Simulation summary

PBEsol gives Au12Zn3Cu (Im-3m) a V/N of 16.1 A^3/atom.

r2SCAN predicts that SrLa7 (Immm) has a V/N of 39.5 A^3/atom.

PET-OMat-S (machine-learned potential) predicts that CoPd6Sb (P4/mmm) has a V/N of 15.5 A^3/atom.

r2SCAN predicts that ZrNi2Si2 (I4/mmm) has a V/N of 13.6 A^3/atom. In the lab, it shows a volume of 13.61 Å³/atom (diffraction).

GAM predicts that VWPd (P4/nmm) has a V/N of 15.0 A^3/atom.

r2SCAN predicts that Ti4NbCN4 (I4/mmm) has a V/N of 9.9 A^3/atom.

r2SCAN predicts that Tl2TaSBr5 (I4mm) has a V/N of 31.0 A^3/atom.

PET-MAD-S 1.6 (machine-learned potential) predicts that HfZrTi2As2 (Cmcm) has a V/N of 17.5 A^3/atom.